mBEEF predicts that Zn2Cd3S3Se2 (space group R3m) has a volume per atom of 25 Å³ per atom. PET-MAD-S 1.6+D3(BJ) (machine-learned potential) predicts that Ga4InBAs6 (space group P3m1) has a volume per atom of 22 Å³ per atom. PET-OMAD-S (machine-learned potential) gives GeSi6C7 (space group R3m) a volume per atom of 11 Å³ per atom. GGA-PBEsol predicts that NaMgAs (space group P4/nmm) has a volume per atom of 23 Å³ per atom. In experiments on NaMgAs (P4/nmm), the volume is 23.26 Å³/atom (diffraction). PET-MAD-S 1.6 (machine-learned potential) gives Zn3Mg2S4Se (space group Imm2) a volume per atom of 21 Å³ per atom. optB88-vdW predicts that BeZnSi2Sb4 (space group I-4) has a volume per atom of 27 Å³ per atom. r²SCAN+SOC gives Nb3W2 intermetallic (space group R-3m) a volume per atom of 17 Å³ per atom. GGA-PBEsol gives In4NSb2As (space group Cm) a volume per atom of 27 Å³ per atom. MS0 gives La2NiZn intermetallic (space group Amm2) a volume per atom of 25 Å³ per atom. PET-OMat-S (machine-learned potential) gives ω-Fe (space group P6/mmm) a volume per atom of 11 Å³ per atom. Experiment gives Fe (Im-3m) a volume of 11.76 Å³/atom (298 K, diffraction). GGA-PBEsol predicts that Al2In3SbS6 (space group C2/m) has a volume per atom of 21 Å³ per atom. LDA predicts that cubic perovskite cesium cadmium chloride has a volume per atom of 27 Å³ per atom. As measured, it has a volume of 28.12 Å³/atom (diffraction). Stillinger-Weber (force field) gives Cd4Hg2S3TeSe2 (space group Cm) (-2.4% biaxial strain in the (001) plane) a volume per atom of 26 Å³ per atom. SOGGA gives Ta2Ge (tantalum germanide) (space group I4/mmm) a volume per atom of 17 Å³ per atom. PET-OMat-S (machine-learned potential) gives NaCuS (sodium copper sulfide) (space group P63/mmc) a volume per atom of 18 Å³ per atom. MACE-MPA-0 (machine-learned potential) predicts that La2CuAl3 intermetallic (space group Cm) has a volume per atom of 23 Å³ per atom. HISS gives Pt6AuSb (platinum gold antimonide) (space group Fm-3m) a volume per atom of 16 Å³ per atom. GGA-PBEsol predicts that Si4C3Ge (space group I-42m) (+0.8% uniaxial deformation along [001]) has a volume per atom of 13 Å³ per atom. GGA-PBEsol gives Ti3Bi intermetallic (space group Pm-3n) a volume per atom of 18 Å³ per atom. HISS gives Ti3WCu2 intermetallic (space group P4/mmm) a volume per atom of 15 Å³ per atom. LDA predicts that TaP (tantalum phosphide) (space group Pnma) has a volume per atom of 15 Å³ per atom. vdW-DF-cx predicts that YHTeSe (space group Pm) has a volume per atom of 26 Å³ per atom. LAK predicts that SnCs2Cl4Br2 (space group I4/mmm) has a volume per atom of 33 Å³ per atom. HSE predicts that WCr2 intermetallic (space group Fd-3m) has a volume per atom of 13 Å³ per atom.